First-principles data

formula & symmetry & system & experiment & method & remark & result \\
\hline
cubic NaTl$_2$AlF$_6$ & Fm$\bar{3}$m & - & - & HSE06 & - & atomic volume 15 Å³ per atom \\
rhombohedral Rb$_4$BeAs$_2$ & R$\bar{3}$m & - & - & SevenNet-l3i5 (machine-learned potential) & - & compression modulus 13 GPa \\
hexagonal Zr$_3$IrCu$_2$Zn$_3$ & P$\bar{6}$2m & - & - & r2SCAN+rVV10 & - & formation energy from the elements -0.4 eV atom⁻¹ \\
Te & P3121 & at 0.5 GPa & Te (P3221) at ambient pressure: volume 33.77 Å³/atom (diffraction) & HSE06 & - & atomic volume 35 Å³ per atom \\
tetragonal SrCuBr$_4$ & I4/mcm & - & - & HSEsol & - & calculated electronic band gap 1.3 eV \\
orthorhombic AlSn$_3$Cu$_2$ & Fmm2 & uniaxial strain ∥ [010]: -2.4% & - & MACE-MPA-0 (machine-learned potential) & - & atomic volume 20 Å³ per atom \\
monoclinic ordered Mg$_{0.5}$Cd$_{0.5}$S$_{0.25}$Te$_{0.75}$ & Cm & - & - & TM & - & formation energy from the elements -0.7 eV atom⁻¹ \\
Cd2AlBiO6 & R3 & - & - & PBEsol & - & compression modulus 143 GPa \\
BaSrN₂Cl & P1̄, No. 2 & - & - & r2SCAN & - & average distance d$_{avg}$ from Ba to the 5 nearest atoms 2.778 angstrom \\
Y6Pd2LiAg3 & I4mm & - & - & GAM & - & formation energy from the elements -0.3 eV atom⁻¹ \\
rhombohedral Zr$_2$WTa$_3$ & R$\bar{3}$m & - & - & HSE06 & - & elastic stiffness coefficient c$_{33}$ 298.9 GPa; elastic stiffness coefficient c$_{44}$ 38.64 GPa; Poisson's ratio ν$_H$ in the Hill approximation 0.376; longitudinal wave speed c$_L$ in a polycrystal 4.307 km/s; transverse acoustic velocity v$_T$ in polycrystalline form 1.917 km/s; Θ$_D$ (elastic) 238.3 K \\
trigonal Co$_2$AlSi$_2$ & P$\bar{3}$m1 & - & - & PBEsol & - & atomic volume 12 Å³ per atom \\
orthorhombic Sn$_2$GePb$_5$ & Cmm2 & - & - & r2SCAN+SOC & - & atomic volume 38 Å³ per atom \\
ω-tantalum & - & - & - & r2SCAN+SOC & - & N(E) within ~0.2 eV of E$_F$ 1.014 states/eV per atom \\
rhombohedral BaIn$_2$PbO$_6$ & R$\bar{3}$ & - & - & PBEsol & doubtful & directionally averaged hole effective mass (harmonic mean) 1.858 m_0 \\
orthorhombic Rb$_4$HICl$_2$ & Cmmm & - & - & MACE-MPA-0 (machine-learned potential) & - & atomic volume 37 Å³ per atom \\
TlHI2 & I4/mcm & - & - & PBEsol & - & directionally averaged hole effective mass (harmonic mean) 0.420 m_0; Voigt–Reuss–Hill shear modulus 6.83 GPa; Young's modulus (Voigt–Reuss–Hill average) 17.97 GPa; elastic stiffness coefficient c$_{11}$ 29.25 GPa; elastic stiffness coefficient c$_{12}$ 16.98 GPa; elastic stiffness coefficient c$_{13}$ 11.86 GPa \\
triclinic Ni$_3$As$_2$O$_8$ & P$\bar{1}$ & - & - & r2SCAN & - & total magnetic moment per atom 0.3 μB per atom \\
ZrVS3Te & P3m1 & - & - & rVV10 & - & total magnetic moment per atom 0.2 μB per atom \\
rutile germanium dioxide & P4$_2$/mnm & biaxial ε$_∥$ = +2%, (110) plane & - & PBEsol on HSE06 bands + spin-orbit coupling & - & electron mobility averaged over all directions at 300 K 458.8 cm²/Vs; average electron mobility μ$_e$ parallel to the strain plane at 300 K 481.9 cm²/Vs; electron mobility perpendicular to the strained plane at 300 K 412.4 cm²/Vs \\
Cd3Cu & Pmm2 & on the lattice of Ag3Cu & - & r2SCAN+D4 & - & N(E) within ~0.2 eV of E$_F$ 0.215 states/eV per atom \\
rhombohedral CuGePO & R3m & - & - & SevenNet-0 (machine-learned potential) & - & Voigt–Reuss–Hill shear modulus 22.61 GPa; Young's modulus (Voigt–Reuss–Hill average) 61.66 GPa; elastic stiffness coefficient c$_{11}$ 102.7 GPa; elastic stiffness coefficient c$_{12}$ 56.39 GPa; elastic stiffness coefficient c$_{13}$ 57.37 GPa; elastic stiffness coefficient c$_{33}$ 136.8 GPa \\
tetragonal FrLiHgS$_2$ & I$\bar{4}$m2 & - & - & TPSS & - & calculated electronic band gap 1.2 eV \\
trigonal InSnSb & P3m1 & uniaxial strain ∥ [0001]: -0.75% & - & HSE06 & - & calculated electronic band gap 0.0 eV \\